PbO, neutral V_Pb in a sheet, supercell size: 36 atoms, chemical potential limit: O-rich | LDA (remark: doubtful: it includes the strain energy of another functional's geometry) | formation energy E_f 1.71 eV
SiCO4 in C222_1, Al_C, substitution level 1/4 | LDA | calculated largest spacing between adjacent energy levels near the Fermi level 6.939 eV | calculated ε(lowest unoccupied) − ε(highest occupied) 0.000 eV
YIn3N4 in Pm-3m, C_N (next to 4 In and 2 Y), substitution level 1/16 | r²SCAN | density of states N(E) averaged over approximately E_F ± 0.4 eV 0.243 states/eV per atom
tetragonal PbTiO3 | PBEsol (remark: doubtful) | c lattice constant 4.188 Å; vs experimental value: a = 3.902, c = 4.156 Å (tetragonal perovskite, single crystal, 298 K, neutron diffraction)
Si7Ge in R3 | LDA | enthalpy of mixing ΔH_mix with respect to pure R-3 germanium and R-3 silicon 7.361 meV per atom
Mn2Fe3 in C2/m, (100) surface, 3.5 Å film | LDA (remark: doubtful) | average nearest-neighbor distance 2.184 Å | slab thickness between the outermost nuclei 2.286 Å | minimum interatomic distance 2.145 Å
(100)-oriented beta-Ga2O3 surface in C2/m, 11.9 Å thick | PBE0@PBE | electron affinity 4.05 eV; vs experimental value: electron affinity = 4 eV (single crystal, (100) face, photoemission spectroscopy)
(100)-oriented β-Sn-type InSb surface, 11.6 Å thick | PW91 | density of states N(E) averaged over approximately E_F ± 0.2 eV 0.394 states/eV per atom
Sc3Al2GaN6 in R3, neutral N vacancy (site 2 of 4), 24-atom cell, from the pure elements | SevenNet-l3i5+D3(BJ) (machine-learned potential) | formation energy E_f 4.36 eV
MoGeSi in P21/m, (010) surface, 6.8 Å film | PBE | calculated E_gap 0.00 eV
BiSbTe3 in R3m | r2SCAN+D3(BJ) | hole effective mass (harmonic mean over directions) 0.125 m0; vs experimental value: BiSbTe3 (R-3m): hole mass = 0.14 m_e (single crystal, cyclotron mass, field normal to sample surface, p-type metallic sample, Shubnikov-de Haas oscillations)
CaMg2, thin film exposing the (10-10) face, roughly 11 Å in thickness, outermost Ca sites occupied by Ba | PBE | work function φ 2.49 eV